With DFT-PBE, we obtain for ordered In$_{0.8}$Ga$_{0.2}$Bi [R3m] (+2.25% biaxial strain in the (0001) plane, other dimensions held) (remark: doubtful) a DOS near E$_F$ (about ±0.2 eV) of 0.152 states/eV per atom.
Calculations on Ta2Cu [P4/mmm] with DFT (r2SCAN) (remark: doubtful: it includes the strain energy of another functional's geometry) yield a ΔE$_f$ of 0.7 eV per atom.
With DFT-PBE, we obtain for stannite Ag$_2$CoSnS$_4$ a cell volume per atom of 23 Å³/atom.
With BLYP, we obtain for LiNbO$_3$ [Pm$\bar{3}$m] a cell volume per atom of 13 Å³/atom. Measurements on LiNbO3 (R3c) find a volume of 10.62 Å³/atom (293 K, diffraction).
With SCAN, we obtain for ordered Sn$_{0.125}$Ge$_{0.25}$Si$_{0.625}$ [P3m1] (at 6 GPa) a DOS near E$_F$ (about ±0.2 eV) of 0.111 states/eV per atom.
With AM05, we obtain for CsCoCl$_3$ [P6$_3$/mmc] (spins alternating (0001) planes) (remark: doubtful: it includes the strain energy of another functional's geometry) a ΔE vs. the FM-initialized calculation of 150.2 meV per Co atom.
With DFT-PBEsol, we obtain for an isolated sheet of Sc$_2$SSe$_2$ an ionization potential of 6.3 eV.
Calculations on Ba2LuNbO6 [Fm-3m] with HSE06@PBE yield a theoretical energy gap of 4.8 eV.
With DFT-PBEsol, we obtain for BaSrNbTiO$_6$ [P4mm] (+2.4% biaxial strain in the (001) plane, other dimensions held) an average distance from each atom to its closest neighbor of 2.169 angstrom, a shortest O nearest-neighbour distance of 1.957 angstrom and a maximum distance from O to its first-shell neighbors of 2.049 angstrom.
Calculations on NbW$_2$MoS$_8$ [P3m1] (-0.5% biaxial strain in the (0001) plane) with r2SCAN+D3(BJ) yield a lattice constant a of 3.192 angstrom, a c lattice constant of 24.61 angstrom, a ρ$_{calc}$ of 6.217 g/cm³, an average distance from each atom to its closest neighbor of 2.416 angstrom, a shortest W nearest-neighbour distance of 2.409 angstrom and a maximum distance from W to its first-shell neighbors of 2.410 angstrom.
With DFT (r2SCAN), we obtain for phi-AgIn2 [I4/mcm] a cell volume per atom of 22 Å³/atom. Experimentally, AgIn2 (I4/mcm) has a volume of 22.17 Å³/atom (diffraction).
Calculations on c-BN with DFT-PBEsol yield an average ε$_∞$ of 4.637. In the lab, it shows an electronic permittivity of 4.5 (zincblende).